formula	functional	volume [Å3/atom]	observed
MgCu2-type V2Zr	SevenNet-l3i5 (machine-learned potential)	17	volume = 17.15 Å³/atom (diffraction)